Calculated properties

crystal; space group; case; method; remark; volume [Å³/atom]; experimental value
VMn3Sn2C2; P3m1; -; r2SCAN; -; 13.5; -
CsMgI3; P63/mmc; -; vdW-DF-cx; -; 40.1; -
CuVO3; Cmcm; -; r2SCAN+D3(BJ)-ATM; -; 13.7; -
PbS2; Pnnm; -; AM05; -; 27.8; -
Sb4AlP4As; I-4m2; -; r2SCAN+rVV10; -; 26.4; -
TaIrPtNi; I-4m2; -; r2SCAN+rVV10; -; 14.2; -
MgCeCo2P2; P-3m1; -; BEEF-vdW; -; 15.2; -
Sr2Lu2Cu2Se3S3; Cm; +3% uniaxial strain along [010]; r2SCAN; -; 22.8; -
CoNi2Mn; R-3m; -; r2SCAN; -; 11.5; -
InP; Cmc2_1; -; PBEsol; -; 25.4; InP (F-43m): volume 25.03 Å³/atom (diffraction)
Hg5Se2Te3; R3m; +1.5% uniaxial strain along [1-100]; r2SCAN; -; 33.2; -
LaAg2GeSi; I4mm; +2.4% biaxial strain in the (001) plane; SevenNet-0 (machine-learned potential); -; 21.0; -
Sn2Si3; Cm; -; PET-OMAD-S (machine-learned potential); -; 25.0; -
RbKCdTe2; I-4m2; -; r2SCAN; -; 39.6; -
Cd3Hg2S4Se; R3m; -; PBEsol; -; 25.6; -
Nb4Rh4Ga2BiSb; I-4; -; r2SCAN; -; 18.9; -
CoPS; Pmn2_1; -; MS-PBEl; -; 13.5; -
InAl3N3As; R3m; +0.75% biaxial strain in the (0001) plane; HSE12s+SOC; -; 14.3; -
θ-Al2Cu; I4/mcm; -; EAM (force field); -; 15.8; volume 14.96 Å³/atom (diffraction)
Sr2SeTe; R-3m; -; PBEsol; -; 32.7; -
Cu2Al; P2_1/m; -; PBEsol; -; 12.4; -
GeSO; Cm; -; BEEF-vdW; -; 17.1; -
Rb6Cl2I3Br; C2; -; MACE-MPA-0 (machine-learned potential); -; 45.0; -
PTe; I4/mmm; -; HSE06; -; 24.9; -
Zn2SiO4; Cmmm; -; r2SCAN; -; 9.6; Zn2SiO4 (R-3): volume 12.52 Å³/atom (diffraction)
SnPt2Se6; P-3m1; +1% biaxial strain in the (0001) plane; r2SCAN+D3(BJ); -; 22.8; -
TlInSeCl6; I-4; -1.6% uniaxial strain along [001]; PBEsol; -; 25.6; -
hcp Cd; -; -; PBEsol; doubtful: it relaxed to a cell whose proportions differ from the given one's by over 8%; 20.7; volume 21.59 Å³/atom (diffraction)
Ca2YN2; C2/m; -; HSE06; -; 20.0; -
LaAgTe2; P-42_1m; -; PBEsol; -; 31.6; -
LiH4WNS4; I-4; -; HSE06+D3; -; 17.1; -
NbTe; P-6m2; -; HSE12; -; 20.9; -